Computed values

calcium bismuth rhodium oxide CaBi2RhO6 (P2_1/c, no. 14) by r²SCAN => Rh local moment 0.44 Bohr magnetons
YCr2Fe10 intermetallic (Immm, no. 71) by r²SCAN => Y local moment -0.35 Bohr magnetons
thorium uranium sulfide ThU3S4 (Cmmm, no. 65) by r²SCAN => Th local moment -0.04 Bohr magnetons
vanadium(III) phosphate (Cc, no. 9) by r2SCAN+U => V local moment 1.60 Bohr magnetons [observed: VPO4 (Cmcm): ordered moment = 0.8 μB (for V, at 2 K, by neutron diffraction, on a powder)]